Calculated properties

## cubic BAs [F-43m]
PBEsol, Reuss's bound at 300 K, on the crystal relaxed again in that results
bulk modulus: 136 GPa
observed: bulk modulus = 148 GPa (zinc blende)

## orthorhombic perovskite ZrSrO3 [Pnma]
r2SCAN+D3 results
cell volume per atom: 13.8 Å³/atom
observed: volume = 13.79 Å³/atom (diffraction)

## MnCsBr3 [P6_3/mmc]
r2SCAN+U+rVV10 results
elastic modulus C33: 46.0 GPa
elastic modulus C44: 4.1 GPa
elastic modulus C66: 11.5 GPa
observed: C33 = 39.3 GPa (single crystal, 298 K, ultrasonic phase comparison), C44 = 2.9 GPa (single crystal, 298 K, ultrasonic phase comparison)

## spinel Cr2HgS4
DFT (PBEsol) results
local spin moment on Cr: 2.64 μB
observed: ordered moment = 2.71 μB (for Cr, 4.2 K)

## hP12-WB2
vdW-DF3-opt2 results
elastic modulus C33: 686 GPa
elastic modulus C44: 223 GPa
elastic modulus C66: 225 GPa

## strontianite (SrCO3) [Pnma]
DFT (PBEsol) results
bulk modulus: 63 GPa
observed: bulk modulus = 64 GPa (Brillouin scattering)

## BaZnF4 [Cmc21]
revPBE results
remark: of the electrons alone, at long wavelengths
optical refractive index: 1.56
optical anisotropy Δn: 0.0420
observed: refractive index = 1.514 (at 1060 nm, greatest principal value)

## IrZr [Pm-3m]
DFT (PBEsol) results
cell parameter a: 3.268 Å
observed: a = 3.318 Å (B2)

## NbF5 [C2/m]
DFT (PBE) results
remark: it relaxed far from the starting structure
cell volume per atom: 19.9 Å³/atom
observed: volume = 14.72 Å³/atom (diffraction)

## Al2ZnO4 spinel [Fd-3m], r2SCAN+rVV10 optimized structure
r2SCAN meta-GGA results
remark: of the electrons alone, at long wavelengths
optical refractive index: 1.79
optical anisotropy Δn: 0.000
observed: refractive index = 1.79 (spinel, at 589 nm, mineral gahnite)

## CdI2-type CoI2
RPBE results
remark: it relaxed far from the starting structure
formation energy from the elements: -0.03 eV/atom
observed: formation enthalpy = -86 kJ/mol (298 K)

## L21 SnMnCo2
r2SCAN meta-GGA results
formation energy from the elements: -0.13 eV/atom
observed: formation enthalpy = -62.5 kJ/mol (give or take 0.029, at 298 K, by direct synthesis calorimetry)

## sursassite Mn2Al3Si3O14H3
r2SCAN meta-GGA results
formation energy from the elements: -2.61 eV/atom

## RuO2 [P42/mnm]
AM05 results
remark: the same as without the splitting, since it is a metal in AM05
ω_max(Γ) with LO-TO splitting: 709 cm⁻¹

## otavite (CdCO3) [R-3c]
revPBE results
bulk modulus: 79 GPa
observed: bulk modulus = 98 GPa (powder, 295 K, X-ray P-V data to 7.3 GPa)

## GaNb4S8 [F-43m]
optB88-vdW results
local spin moment on Nb: 0.00 μB

## TmPO4 [I41/amd]
r2SCANh results
remark: the highest polar mode's
long-wavelength transverse optical (TO) phonon frequency: 1084 cm⁻¹

## 1T-TiSe2
r2SCAN+rVV10 results
bulk modulus: 37 GPa

## Mo2BC [Cmcm]
MS2 results
formation energy from the elements: -0.19 eV/atom

## marcasite FeTe2
BEEF-vdW results
cell parameter a: 5.290 Å
b lattice parameter: 6.296 Å
c lattice constant: 3.915 Å
observed: a = 5.29, b = 6.27, c = 3.86 Å (on the paper's own axes)

## MoNa3O4Cl [P4/nmm], using the r²SCAN-relaxed structure
G0W0 from r2SCAN, plus r2SCAN's shift by spin-orbit coupling results
theoretical band-gap energy: 7.57 eV

## cementite (Fe3C)
OFR2 results
local spin moment on Fe: 2.01 μB

## C40 TaSi2
optB86b-vdW results
net spin moment: 0.00 Bohr magnetons per atom

## calciotantite (Ta4CaO11)
r2SCAN+rVV10 results
formation energy from the elements: -3.25 eV/atom

## Li2BeF4 [R-3]
HSE06 hybrid DFT results
theoretical band-gap energy: 9.99 eV

## rock-salt MnO
BEEF-vdW results
long-wavelength transverse optical (TO) phonon frequency: 178 cm⁻¹
observed: zone-centre TO phonon = 268 cm⁻¹ (298 K, infrared absorption)

## ZnNa2Ge2Se6 [I4/mcm]
rVV10 results
cell volume per atom: 26.7 Å³/atom
observed: volume = 25.62 Å³/atom (293 K, diffraction)

## CaB3O3(OH)5·4H2O [P21/c]
DFT (PBEsol) results
bulk modulus: 36 GPa

## scheelite-type SrMoO4 [I41/a]
HSE06+D3 results
cell volume per atom: 14.2 Å³/atom
observed: volume = 14.59 Å³/atom (diffraction)

## Cu2CsI3 [Cmcm], r2SCAN+rVV10 optimized structure
B3LYP results
theoretical direct gap Eg^dir: 3.59 eV

## pyrochlore Ti2Y2O7 [Fd-3m]
revPBE+D3 results
bulk modulus: 190 GPa
observed: bulk modulus = 204 GPa (high-pressure X-ray diffraction)

## Heusler FeCo2Ge [Fm-3m]
rVV10 results
cell parameter a: 5.766 Å
observed: a = 5.738 Å (Heusler)